Simulation summary

Task: estimate the DFT (r2SCAN) result for CdI2-type IrTe2.
Answer: density of states within about 0.2 eV of the Fermi energy 0.580 states/eV per atom and average v_F 5.555 10⁵ m/s

Q: What does DFT-PBE give for CuVOTe (space group P4/nmm) ((001) biaxial strain, ε = -0.5%)?
A: The density of states within about 0.2 eV of the Fermi energy is 0.442 states/eV per atom, the spin polarization near E_F is 76.20 % and the maximum local spin moment is 1.925 Bohr magnetons.

Q: What does DFT-PBEsol give for Hf3ZrN4 (space group C2/m) (uniaxial strain ε = -2% along [001])?
A: The density of states within about 0.2 eV of the Fermi energy is 0.292 states/eV per atom, the E_strain is 5.484 meV/atom and the applied uniaxial stress (σ > 0 for tension) is -7.688 GPa.

Q: What does DFT-PBE give for LaRu3Si2 (space group P6/mmm)?
A: The density of states within about 0.2 eV of the Fermi energy is 0.930 states/eV per atom.

Task: estimate the DFT-PBE result for Hf2ZrTiN4 (space group Cm).
Answer: density of states within about 0.2 eV of the Fermi energy 0.381 states/eV per atom

Task: estimate the DFT (LDA) result for LiMo3Se6 (space group P-3m1).
Answer: density of states within about 0.2 eV of the Fermi energy 0.538 states/eV per atom

Q: What does MS2 give for CaHfRu4Ge4 (space group C2/m)?
A: The density of states within about 0.2 eV of the Fermi energy is 0.489 states/eV per atom.

Task: estimate the DFT-PBEsol result for Zr2NiZnAl2 (space group C2/m) ((001) biaxial strain, ε = -3%).
Answer: density of states within about 0.2 eV of the Fermi energy 0.640 states/eV per atom, E_strain 20.82 meV/atom and mean in-plane stress (negative in compression) -7.339 GPa

Q: What does MS2 give for Cu3Zn (space group R-3m)?
A: The density of states within about 0.2 eV of the Fermi energy is 0.273 states/eV per atom and the average v_F is 10.45 10⁵ m/s.

Task: estimate the DFT (LDA) result for BaCr2As2 (space group I4/mmm).
Answer: density of states within about 0.2 eV of the Fermi energy 0.739 states/eV per atom and maximum local spin moment 2.141 Bohr magnetons
As measured, it has an ordered moment of 1.88 μB (ThCr2Si2 type tetragonal, for Cr, 2 K, powder neutron diffraction).

Q: What does DFT (r2SCAN) give for Al3Te2S (space group P-3m1) (remark: doubtful)?
A: The density of states within about 0.2 eV of the Fermi energy is 0.445 states/eV per atom.

Q: What does PW91 give for FeCo (space group Pm-3m) (in the FePd lattice) (remark: doubtful)?
A: The density of states within about 0.2 eV of the Fermi energy is 0.587 states/eV per atom and the spin polarization near E_F is -42.99 %.

Q: What does SCAN give for ThGeSe (space group I4/mmm) (+2.4% uniaxial strain along [100]) (remark: doubtful)?
A: The density of states within about 0.2 eV of the Fermi energy is 0.145 states/eV per atom.

Q: What does RPBE give for AgCu5AlSn (space group R3m)?
A: The density of states within about 0.2 eV of the Fermi energy is 0.270 states/eV per atom.

Q: What does WC give for Co6Cu (space group R-3m) ((0001) biaxial strain, ε = +2%)?
A: The density of states within about 0.2 eV of the Fermi energy is 0.999 states/eV per atom, the spin polarization near E_F is -68.02 % and the maximum local spin moment is 1.678 Bohr magnetons.

Q: What does PBE+D3(BJ) give for Sn2Se3Te (space group P3m1) (in the Mo2Se3Te lattice)?
A: The density of states within about 0.2 eV of the Fermi energy is 0.556 states/eV per atom.

Task: estimate the DFT-PBE result for MgCu2-type CaAl2.
Answer: density of states within about 0.2 eV of the Fermi energy 0.458 states/eV per atom, VRH shear modulus G 41.71 GPa, E_Hill 100.2 GPa, elastic stiffness coefficient c11 111.3 GPa, elastic stiffness coefficient c12 28.35 GPa and elastic stiffness coefficient c44 41.87 GPa
Measurements on it find a Young's modulus of 85.5 GPa (nanoindentation) and a C11 of 97 GPa.

Q: What does DFT-PBEsol give for TiNbCo6 (space group P-6m2) (applied [0001]–[1-100] shear of +0.75%)?
A: The density of states within about 0.2 eV of the Fermi energy is 1.165 states/eV per atom, the maximum local spin moment is 0.000 Bohr magnetons, the E_strain is 0.230 meV/atom and the shearing stress is 0.839 GPa.

Task: estimate the WC result for TiAl (space group P3m1).
Answer: density of states within about 0.2 eV of the Fermi energy 0.882 states/eV per atom

Task: estimate the DFT-PBE result for TaNb4C5 (space group R-3m) (+1.5% shear strain between [11-20] and [0001]).
Answer: density of states within about 0.2 eV of the Fermi energy 0.385 states/eV per atom, E_strain 1.937 meV/atom and shearing stress 3.640 GPa

Q: What does DFT (r2SCAN) give for hexagonal BaVSe3 (space group P63/mmc) ((0001) biaxial strain, ε = +2%)?
A: The density of states within about 0.2 eV of the Fermi energy is 0.544 states/eV per atom, the spin polarization near E_F is 89.36 % and the maximum local spin moment is 1.556 Bohr magnetons.

Q: What does DFT-PBEsol give for Ni3Cu3Sn2 (space group Pm)?
A: The density of states within about 0.2 eV of the Fermi energy is 0.521 states/eV per atom.

Task: estimate the DFT-PBE result for CoNi4Al5 (space group P4/mmm) (-0.5% uniaxial strain along [100]).
Answer: density of states within about 0.2 eV of the Fermi energy 0.476 states/eV per atom

Task: estimate the DFT (r2SCAN) result for Mn2Fe5 (space group R-3m) (remark: doubtful).
Answer: density of states within about 0.2 eV of the Fermi energy 1.681 states/eV per atom